{"formula": "CsTaO3", "sg": "R-3", "xc": "hybrid DFT (HSE06)", "calculated band gap [eV]": 5.8}
{"formula": "ZrTiTe6", "sg": "Pm", "xc": "r2SCAN+rVV10", "calculated band gap [eV]": 0.0}
{"formula": "Ce2PON", "sg": "P3m1", "xc": "hybrid DFT (HSE06)", "calculated band gap [eV]": 1.3}
{"formula": "3R-YCuO2", "xc": "hybrid DFT (HSE06)", "calculated band gap [eV]": 3.9, "expt.": "YCuO2 (phase not stated): optical gap = 3.5 eV"}
{"formula": "BaBe2Ge2", "sg": "I4/mmm", "xc": "DFT (PBE)", "calculated band gap [eV]": 0.0}
{"formula": "PbSbO2Br", "sg": "I4mm", "xc": "rev-vdW-DF2", "calculated band gap [eV]": 1.5, "expt.": "PbSbO2Br (alloy, I4/mmm): band gap = 2.67 eV (UV/Vis diffuse reflectance)"}
{"formula": "CuZnF3", "sg": "R-3c", "xc": "hybrid DFT (HSE06)", "calculated band gap [eV]": 2.0}
{"formula": "Cs2SeBr6", "sg": "Fm-3m", "xc": "DD-r2SCANH with spin-orbit coupling", "calculated band gap [eV]": 3.1}
{"formula": "cubic perovskite SrFeO3", "sg": "Pm-3m", "xc": "r2SCAN+U", "calculated band gap [eV]": 0.0, "expt.": "SrFeO3 (Pm-3m): band gap = 0.0 eV (film, ellipsometry)"}
{"formula": "Ni3Ga7", "sg": "Im-3m", "xc": "r2SCAN+rVV10", "calculated band gap [eV]": 0.0}
{"formula": "ZnTaF7", "sg": "Imma", "xc": "hybrid DFT (HSE06)", "calculated band gap [eV]": 6.7}
{"formula": "LiYTe2", "sg": "R-3m", "xc": "hybrid DFT (HSE06)", "calculated band gap [eV]": 1.6}